Calculated properties

## ZrSi5C6 [P3m1, No. 156]
DFT-LDA results
mean electron effective mass: 0.83 electron masses

## Si-II
GGA-PBE results
density of states within about 0.2 eV of the Fermi level: 0.357 states/eV per atom
mean Fermi velocity: 12.65 10⁵ m/s
shear modulus (Hill average): 53.84 GPa
Young's modulus (Hill average): 138.3 GPa
energy relative to the C2/m structure: 221.6 meV/atom
Poisson's ratio (Hill average): 0.285
lab value: Si (Fd-3m): shear modulus 64.1 GPa, Young's modulus 170 GPa (single crystal, LSI chip); Si (cubic, Fd-3m): Poisson's ratio 0.28

## BiSbSeTe2, nanosheet
GGA-PBE results
calculated smallest direct gap: 1.071 eV

## cubic K2SnCl6 [Fm-3m, No. 225], ε_[111] = +1%, uniaxial
r2SCAN meta-GGA results
energy relative to the unstrained cell: 0.133 meV/atom
uniaxial stress, positive in tension: 0.262 GPa

## RuCoNiAl6 [P-3m1, No. 164], P-3m1-ordered, unlike-pair fraction 33%
PET-OMat-S (machine-learned potential) results
bulk modulus: 115 GPa

## TiNbCN [P4/mmm, No. 123]
GGA-PBEsol results
elastic constant C13: 125.7 GPa
elastic constant C33: 682.5 GPa
elastic constant C44: 169.1 GPa
Poisson's ratio (Hill average): 0.234
longitudinal speed of sound in a polycrystal: 9.189 km/s
transverse speed of sound in a polycrystal: 5.418 km/s
lab value: TiNbCN (alloy, Fm-3m): Poisson's ratio 0.22 (sound velocity)

## ScGaAl2N4 [Cm, No. 8], P = 2.5 GPa
GGA-PBE results
volume: 11.7 Å³ per atom

## NiPS3, sheet
GGA-PBE results
remark: not the ground state
largest spin moment on one atom: 1.264 μB
density of states within about 0.2 eV of the Fermi level: 0.214 states/eV per atom
spin polarisation near the Fermi level: -6.41 %